r2SCAN gives CrMoP2 (P-6m2) (P-6m2 order with 12% unlike pairs) a volume of 13.3 Å³ per atom.
MACE-MPA-0 (machine-learned potential) predicts that Na3AlF6 (I4/mmm) (at 20 GPa) has a volume of 11.4 Å³ per atom. When Na3AlF6 (P21/c) at ambient pressure is measured, the volume is 11.79 Å³/atom (295 K, diffraction).
PET-OMat-S (machine-learned potential) predicts that Cu3AsTe4 (I-42m) has a volume of 27.2 Å³ per atom.
r2SCAN predicts that PtNi6Ge (P-6m2) (spins ferromagnetic) (remark: doubtful) has a volume of 11.5 Å³ per atom.
r2SCAN gives HfTiCl6 (Fm-3m) a volume of 30.0 Å³ per atom.
PET-OMat-S (machine-learned potential) gives BeHg3SeTe3 (Amm2) (at 3 GPa) a volume of 29.4 Å³ per atom.
BEEF-vdW gives PbSi6CGe6 (Cm) (-0.5% biaxial strain in the (001) plane) a volume of 21.0 Å³ per atom.
r2SCAN gives FeIrPt6 (I4/mmm) (+2% biaxial strain in the (001) plane) a volume of 15.1 Å³ per atom.